DFT results

compound; space group; case; method; remark; result; experiment
Zr₅InPb₃; P6₃/mcm; point defect Ge(In), 1 out of 4; PET-MAD-S 1.6 (machine-learned potential); -; substitution energy -1.3 eV; -
NbSeSI₂; P1̄; isolated sheet, 2-layer; rVV10; -; electron affinity 4.0 eV; -
(001)-oriented anticotunnite Li₂O surface; -; 5.8 Å thin film; HSE12s; -; valence band maximum below the vacuum level 4.7 eV; -
TaNb₂Co₉; P4/mmm; point defect Co(Ta)⁰, supercell size: 48 atoms, reference: pure elements; PET-OMat-S (machine-learned potential); -; ΔEf 2.0 eV; -
FeCr₂Te₄; C2/m; point defect Bi(Te) (5-fold site), 1 out of 16; PBEsol; doubtful; "lattice constant a 12.95 angstrom; lattice constant b 3.936 angstrom; lattice parameter c 6.690 angstrom; mean distance between the dopant and its 5 nearest neighbours 2.783 angstrom; relative change in mean atomic volume 0.727 %"; -
In₆AlP₂As₅; Cm; -; PBEsol; -; calculated highest occupied to lowest unoccupied eigenvalue gap 0.036 eV; -
NbPt₁₂Zn₃; P4/mmm; point defect Nᵢ⁰, supercell size: 32 atoms, reference: pure elements; PBEsol; -; ΔEf 2.5 eV; -
chalcopyrite CuBS₂; -; point defect Co(Cu), 1 out of 8; HSE06; doubtful; calculated maximum gap around the Fermi energy 1.688 eV; undoped CuBS2 (I-42d): band gap 3.61 eV (powder, UV-Vis diffuse reflectance)